We ran SevenNet-0+D3(BJ) (machine-learned potential) on lanthanum scandate (LaScO₃) [I4/mcm, no. 140] (under 2.5 GPa) and found that its cell volume per atom is 12.9 Å^3/atom. Experimentally, LaScO3 (Pnma) at ambient pressure has a volume of 13.31 Å³/atom (diffraction).
When fcc lanthanum trihydride is calculated with GGA-PBEsol, the cell volume per atom is 10.4 Å^3/atom.
When BaRu₂Bi₂ [I4/mmm, no. 139] is calculated with MACE-MPA-0 (machine-learned potential), the bulk modulus K is 63 GPa.
We ran SevenNet-0 (machine-learned potential) on In2GaBAs4 [Pm] and found that its cell volume per atom is 23.3 Å^3/atom.
When Ti4HfCN4 [R3m] is calculated with vdW-DF, the electronic DOS in a window of about ±0.2 eV centered on the Fermi energy is 0.396 states/eV per atom.
When FeCoNi₂ [R3̄m, no. 166] ((0001)-plane biaxial strain: -1%) is calculated with LDA (VWN), the net spin moment is 1.27 μ_B/atom.
When GaAlAsSb [P3m1, no. 156] (-1.6% axial strain in the [0001] direction) is calculated with GW (G0W0@PBE), the computed E_gap is 0.75 eV.
When AlB2-type lutetium diboride ((0001)-plane biaxial strain: -0.5%) is calculated with DFT-LDA, the electronic DOS in a window of about ±0.2 eV centered on the Fermi energy is 0.300 states/eV per atom and the Fermi-surface average of vF is 6.759 10⁵ m/s.
When La₂AlRuO₆ [P4/mmm, no. 123] (under 3 GPa) is calculated with DFT-LDA, the cell volume per atom is 11.0 Å^3/atom.
When Ti₄NbN₅ [C2/m, no. 12] is calculated with optB88-vdW (remark: doubtful: it includes the strain energy of another functional's geometry), the formation energy from the elements is -1.87 eV/atom.
We ran PET-OMAD-S (machine-learned potential) on GeSi7 [Amm2] (at 4.5 GPa) (remark: without LO-TO splitting) and found that its highest optical phonon frequency at Γ is 524 cm⁻¹.
When La₂Sc₃N₅ [Immm, no. 71] is calculated with GGA-PBEsol, the density ρ is 5.871 g/cm³, the mean nearest-neighbor separation is 2.282 angstrom, the cell parameter a is 3.324 angstrom, the unit cell dimension b is 4.694 angstrom, the c is 17.50 angstrom and the mean La-site bond distance (CN = 6) is 2.562 angstrom.